* Cr2(PO4)(P2O7) (C2/c): DFT-HSE06 ΔH_f -2.21 eV per atom
* NaBeAsO4 (I-4): DFT-r2SCAN density 3.37 g cm⁻³, atomization energy per atom 4.81 eV per atom
* La2Co2O3Se2 (I4/mmm): DFT-r2SCAN largest atomic magnetic moment 2.39 Bohr magnetons, saturation magnetic polarisation J_s 0.00 T, energy advantage of parallel spin alignment over the best alternative arrangement -36 meV per magnetic atom; vs observed: ordered moment = 3.5 μB (for Co, at 10 K, by neutron diffraction, on a powder)
* MnFe2Co3 (P4/mmm): DFT-PBEsol ΔH_f 0.01 eV per atom